Within PET-OMat-S (machine-learned potential), InGa2NAs2 (P3m1) is found to have a compression modulus of 63 GPa.
BiMn (P6$_3$/mmc) was studied in DFT (r2SCAN), where its net magnetic moment μ equals 1.98 Bohr magnetons per atom. Measurements on BiMn (P63/mmc) find a saturation moment per atom of 1.92 μB (NiAs type, low-temperature phase).
ordered NiSi$_{0.25}$Ge$_{0.75}$ (Pmn2$_1$) (uniaxially strained by +1% along [001]) was studied in PET-OMat-S (machine-learned potential), where its volume equals 13.3 A^3/atom.
α-cristobalite SiO2 (P41212) (+2.4% uniaxial strain along [100]) was studied in PBEsol+D3(BJ), where its conduction-band effective mass equals 0.55 m_0. As measured, SiO2 (amorphous) has an electron mass of 0.5 m_e (film, tunnelling effective mass, thermally grown thin oxide, Fowler-Nordheim tunnelling).
Within DFT-LDA, a free-standing 2D crystal of GeSSe (remark: doubtful) is found to have an E$_{vac}$ − E$_F$ of 5.95 eV.
CuGaO$_2$ (P3m1) was studied in MACE-MPA-0 (machine-learned potential), where its Hill shear modulus equals 15.88 GPa, its polycrystalline Young's modulus (Hill) equals 41.97 GPa, its elastic modulus C$_{11}$ equals 100.8 GPa, its elastic modulus C$_{12}$ equals 56.00 GPa, its elastic modulus C$_{13}$ equals 15.16 GPa and its elastic modulus C$_{33}$ equals 39.26 GPa.
HfN$_3$TiZr (P3m1) (biaxially strained by +1.6% in the (0001) plane) was studied in DFT (r2SCAN), where its relative change in the (0001) interplanar spacing equals -1.188 %.
Within RPBE, Zr2PtCu (P4/mmm) is found to have a computed electronic band gap of 0.00 eV.
SrMn2ZrO6 (P4/mmm) (at 12 GPa) was studied in MACE-MPA-0 (machine-learned potential), where its volume equals 10.9 A^3/atom.
CGePbSi (R3m) was studied in PET-OMAD-S (machine-learned potential), where its volume equals 19.7 A^3/atom.
Within PET-MAD-S 1.6 (machine-learned potential), ordered Zr$_{0.25}$Ti$_{0.75}$Si (P2$_1$/m) (uniaxial strain ∥ [010]: +2.25%, transverse dimensions constant) is found to have an elastic strain energy of 5.872 meV atom⁻¹ and a uniaxial stress σ (positive in tension) of 5.154 GPa.
Within DFT-LDA, O$_8$TiV$_2$Zr (Imm2) is found to have an enthalpy of formation of -3.08 eV per atom.
zinc-blende CdS (F$\bar{4}$3m) (biaxially strained by -1% in the (001) plane) was studied in r2SCAN+D3(BJ), where its volume equals 24.8 A^3/atom. When unstrained CdS (F-43m) is measured, the volume is 24.81 Å³/atom (diffraction).
Within DFT (PBE), Al$_2$GaO$_6$Sc (R3) (+1.6% (11$\bar{2}$0) biaxial strain, out-of-plane dimension fixed) (remark: doubtful) is found to have a hole effective mass m$_h$* harmonically averaged over directions of 1.748 m_0.
HfSi$_4$TiW$_2$ (Pm) was studied in DFT (r2SCAN), where its electronic DOS in a window of about ±0.2 eV centered on the Fermi energy equals 0.284 states/eV per atom.
BiZn$_2$ (P6/mmm) was studied in DFT (PBEsol), where its volume equals 20.3 A^3/atom.